tetradymite (Bi2Te2S) (R-3m) by HSE06+D3 -> calculated Eg 0.7 eV; vs experiment: band gap 0.22 eV (polycrystal, from the Seebeck coefficient against temperature)
In4Se5S3 (Cm), Cm order with 52% unlike pairs by HSE06+D3 -> crystallographic density Dx 5.236 g/cm3, average nearest-neighbor distance ⟨dNN⟩ 2.464 angstrom, lattice parameter a 22.39 angstrom, b lattice parameter 3.839 angstrom, c-axis length 7.162 angstrom, conventional unit cell angle β 101.8 deg
Hf3FeRh2 (P4/mmm) by MS-B86bl -> density of electronic states g(E) within roughly 0.2 eV on either side of the Fermi level 0.708 states/eV per atom, spin polarization near the Fermi level 21.06 %, largest single-site spin moment (m_max) 1.341 μ_B
SnBr2I2 (C2/c) by MS1 (remark: doubtful: it includes the strain energy of another functional's geometry) -> E_f -0.6 eV atom⁻¹
K2MoBr5I (I4mm) by LDA -> density of electronic states g(E) within roughly 0.2 eV on either side of the Fermi level 0.570 states/eV per atom, spin polarization near the Fermi level 100 %, largest single-site spin moment (m_max) 1.607 μ_B
chalcopyrite cadmium tin diarsenide, -1.5% (110) biaxial strain by PET-OMat-S (machine-learned potential) -> volume per atom 29 Å^3/atom
hexagonal potassium hydrogen fluoride (KHF2) (P6_3/mmc) by HSE06 -> crystallographic density Dx 1.860 g/cm3, average nearest-neighbor distance ⟨dNN⟩ 1.520 angstrom, lattice parameter a 4.079 angstrom, c-axis length 9.675 angstrom, mean distance d_avg of the 6 nearest atoms from the K site 2.684 angstrom; vs experiment: KHF2 (tetragonal, I4/mcm): density 2.37 g/cm³ (298 K)
monoclinic ordered AgAl0.5In0.5O2 (P2/m) by SCAN -> calculated minimum direct band gap 1.283 eV
tetragonal silicon dioxide (SiO2) (I4_1/amd), +0.5% uniaxial strain parallel to [100] by PBEsol -> calculated Eg 5.7 eV; vs experiment: unstrained SiO2 (phase not stated): band gap 9.0 eV (300 K)
triclinic Sc2Y5LaO12 (P1), at 3 GPa by HSE06 -> lowest photon energy hν with α ≥ 10 μm⁻¹ 6.485 eV, reflectance at 589 nm 10.20 %, n(589 nm) 1.938, absorption index k at 589 nm 0.000, n(193 nm) 2.624, absorption index k at 193 nm 0.100
hexagonal InAgZr (P-62m) by r2SCAN -> E_f -0.2 eV atom⁻¹
triclinic FeCuBr2I2 (P1) by PBEsol+U -> magnetic moment 0.0 Bohr magnetons per atom